First-principles data

| formula | space group | case | experiment | method | remark | result |
|---|---|---|---|---|---|---|
| Mg₄GeS₅ | I4 | - | - | PBEsol | - | C13 34.32 GPa; C33 153.6 GPa; C44 44.55 GPa; Poisson's ratio (Voigt–Reuss–Hill average) 0.227; polycrystalline longitudinal sound velocity 6.824 km/s; transverse elastic wave velocity in the polycrystal 4.054 km/s |
| L21 MnPd₂Sn | - | - | ordered moment = 4.23 μB (for Mn, magnetic and neutron diffraction study) | r²SCAN+SOC | - | average DOS within approximately ±0.2 eV of the Fermi level 0.377 states/eV per atom; largest atomic spin magnetic moment 4.168 μ_B; largest single-atom μ_orb (magnitude) 0.007 μ_B |
| Cd₃Zn₄Se₇ | R3 | - | - | DD-PBE0 | - | theoretical minimum direct energy gap 1.877 eV |
| AuCu₄Sb | F4̄3m | - | - | PBEsol | - | bulk elastic modulus 138 GPa |
| ScAg₅ | F4̄3m | - | - | SevenNet-0 (machine-learned potential) | without LO-TO splitting | maximum zone-center phonon frequency (no LO-TO splitting) 287 1/cm |
| TiPdSi | P6̄2m | - | - | r²SCAN+rVV10 | - | average volume per atom 14.6 Å³/atom |
| Co2AlGe2 | P-3m1 | -2% biaxial strain in the (0001) plane | - | HSE06 | without LO-TO splitting | maximum zone-center phonon frequency (no LO-TO splitting) 385 1/cm |
| ScRuZn2 | I4/mmm | - | - | PBEsol | - | bulk elastic modulus 140 GPa |
| Mg₃ZnO₂S₂ | Pmm2 | - | - | HSE06 | doubtful: the cell and its end members may not have kept one structure | E_mix (ref. Mg₂OS and Zn₂OS, both Pmmn) -32.55 meV atom⁻¹ |
| Ca₃SbIBr₂ | P4/mmm | - | - | rMS-RPBEl | - | formation energy -1.60 eV per atom |
| In₃Ga₃AlAs₇ | R3m | same cell size and shape as In₃Ga₃AlSb₇ | - | r2SCAN | - | wavenumber of the lowest-lying optical phonon at the Brillouin zone centre (negative if imaginary) 28.09 1/cm |
| CsMg2Cd2P3 | R-3m | - | - | MACE-MPA-0 (machine-learned potential) | - | formation energy -0.44 eV per atom |
| ordered In₀.₆Ga₀.₄Sb | Cm | - | - | HSE06 | - | theoretical band gap E_g 0.35 eV |
| NbIrPb | F4̄3m | same cell size and shape as NbIrSn | - | N12-SX | - | theoretical band gap E_g 1.49 eV |
| TiN | - | (001)-plane biaxial strain: +1.5% | unstrained TiN (Fm-3m): volume = 9.49 Å³/atom (diffraction) | optPBE-vdW | - | average volume per atom 9.9 Å³/atom |
| PtIn | P6₃/mmc | - | - | r2SCAN | - | phonon-limited basal-plane resistivity at 300 K 4.614 μΩ·cm; phonon-limited electrical resistivity ρ_c at 300 K 9.832 μΩ·cm; EPC constant λ 0.228; electron mean free path at 300 K 24.27 nm |